{"formula": "D0a TiCu3", "xc": "GGA-PBEsol", "volume [Å³/atom]": 12.4}
{"formula": "full-Heusler Co2FeAl", "case": "-2% isotropic strain within the (001) plane", "xc": "r2SCAN meta-GGA", "volume [Å³/atom]": 11.1}
{"formula": "K2SrSnS4", "sg": "I-42m, #121", "case": "-3% isotropic strain within the (001) plane", "xc": "SevenNet-0+D3(BJ) (machine-learned potential)", "volume [Å³/atom]": 24.8}
{"formula": "LiIO3 (lithium iodate)", "sg": "P63, #173", "case": "at 5 gigapascals", "xc": "DFT-LDA", "volume [Å³/atom]": 11.2, "experimental value": "LiIO3 (P63) at ambient pressure: volume 13.44 Å³/atom (diffraction)"}
{"formula": "BaPt2As", "sg": "I-42d, #122", "case": "-3% [110] uniaxial strain", "xc": "DFT-LDA", "volume [Å³/atom]": 26.2}
{"formula": "Ta6Zn2AlIn3", "sg": "I4mm, #107", "xc": "r²SCAN+D3(BJ)+SOC", "volume [Å³/atom]": 17.4}
{"formula": "double perovskite Cs2NaScBr6", "sg": "Fm-3m", "xc": "HSE06 hybrid DFT", "volume [Å³/atom]": 35.0}
{"formula": "Cd2MnSe3", "sg": "P63mc, #186", "xc": "SOGGA", "remark": "not the ground state", "volume [Å³/atom]": 26.7}
{"formula": "AlSeAt", "sg": "C2/m, #12", "xc": "DFT-LDA", "volume [Å³/atom]": 31.8}
{"formula": "Nb2VSi2", "sg": "P4/mbm, #127", "xc": "GGA-PBEsol", "volume [Å³/atom]": 14.7}
{"formula": "zincblende mercury selenide", "case": "-0.5% [111] uniaxial strain", "xc": "PBEsol+D3(BJ)", "volume [Å³/atom]": 28.1, "experimental value": "unstrained HgSe (F-43m): volume 28.15 Å³/atom (diffraction)"}
{"formula": "ordered GaAs0.2Sb0.8", "sg": "R3m, #160", "xc": "r²SCAN+SOC", "volume [Å³/atom]": 27.6}
{"formula": "MoNi4", "sg": "I4/m, #87", "case": "-3% isotropic strain within the (001) plane", "xc": "HISS", "volume [Å³/atom]": 10.8, "experimental value": "unstrained MoNi4 (I4/m): volume 11.66 Å³/atom (diffraction)"}
{"formula": "Ba2Zn2AsSbF2", "sg": "P4mm, #99", "case": "-1% [100] uniaxial strain", "xc": "HSE06 hybrid DFT", "volume [Å³/atom]": 22.9}
{"formula": "ordered CdS0.2Se0.8", "sg": "I-4, #82", "xc": "BEEF-vdW", "volume [Å³/atom]": 29.7}
{"formula": "CaYSn2", "sg": "P4/mmm, #123", "xc": "HSEsol", "volume [Å³/atom]": 26.4}